{"formula": "trigonal In3Pd4Sn3", "sg": "P3m1, #156", "xc": "BEEF-vdW", "remark": "doubtful", "density of states within about 0.2 eV of the Fermi energy [states/eV per atom]": 0.369}
{"formula": "monoclinic NbO4V", "sg": "P21/m, #11", "xc": "hybrid DFT (HSE06)", "highest spin magnetic moment among all atomic sites [μ_B]": 1.723}
{"formula": "hexagonal SeZr", "sg": "P-62m, #189", "xc": "MACE-MPA-0 (machine-learned potential)", "atomic volume [Å³/atom]": 22.8}
{"formula": "CsY2TlTe4", "sg": "P-6m2", "xc": "PET-OMat-S (machine-learned potential)", "atomic volume [Å³/atom]": 37.6}
{"formula": "Ta5Mn4Ni", "sg": "P4/mmm", "case": "at 12 GPa", "xc": "DFT (r2SCAN)", "density of states within about 0.2 eV of the Fermi energy [states/eV per atom]": 0.543}
{"formula": "monoclinic C26H16Se2", "sg": "P21/c, #14", "xc": "r2SCAN+D3(BJ)", "E_form [eV/atom]": 0.00}
{"formula": "ZrMoSi", "sg": "I4/mmm", "xc": "PET-OMat-S (machine-learned potential)", "elastic stiffness c44 [GPa]": 88.65, "isotropic Poisson ratio (VRH)": 0.320}
{"formula": "rhombohedral CrF6Sr", "sg": "R-3m, #166", "xc": "vdW-DF2", "atomic volume [Å³/atom]": 13.3, "experimental value": "volume = 12.52 Å³/atom (diffraction)"}
{"formula": "CsLi2Cl3", "sg": "P-4m2", "xc": "MN12-SX", "remark": "doubtful", "orientationally averaged effective hole mass (harmonic average) [m₀]": 2.138}
{"formula": "alpha-cristobalite germanium dioxide", "sg": "P41212, #92", "xc": "DFT (r2SCAN)", "remark": "doubtful: two programs disagree under PBEsol", "atomic volume [Å³/atom]": 14.7, "experimental value": "GeO2 (P42/mnm): volume = 9.22 Å³/atom (diffraction)"}
{"formula": "rock-salt HgTe", "sg": "Fm-3m", "case": "at 1 GPa", "xc": "DFT (r2SCAN)", "lattice constant a [Å]": 6.061, "theoretical density [g/cm^3]": 9.792, "mean nearest-neighbour (NN) spacing [Å]": 3.030, "shortest Hg–X distance (X in the first shell) [Å]": 3.030, "longest Hg–X distance (X = first-shell neighbor) [Å]": 3.030, "volume strain εV [%]": -1.790, "experimental value": "HgTe (F-43m) at ambient pressure: density = 8.17 g/cm³"}
{"formula": "trigonal Al3BN3Sb", "sg": "P3m1, #156", "xc": "r2SCAN-L", "calculated band gap Eg [eV]": 0.00}
{"formula": "tetragonal AlAu4Zn2", "sg": "I4/mmm, #139", "case": "+1.6% (001) biaxial strain", "xc": "SCAN+rVV10", "density of states within about 0.2 eV of the Fermi energy [states/eV per atom]": 0.287}
{"formula": "Au5Ag4Bi", "sg": "P3m1", "xc": "DFT (PBEsol)", "E_form [eV/atom]": 0.16}
{"formula": "tetragonal Ti2VW3", "sg": "P4/mmm, #123", "xc": "hybrid DFT (HSE06)", "atomic volume [Å³/atom]": 15.3}
{"formula": "tetragonal ordered Hf0.5Zr0.5NbGa", "sg": "P4/nmm, #129", "xc": "PBEsol+DMFT", "maximum dynamically screened moment of a d shell in the paramagnetic state [μ_B]": 0.127, "maximum equal-time d-shell moment [μ_B]": 1.732, "quasiparticle mass enhancement": 1.057}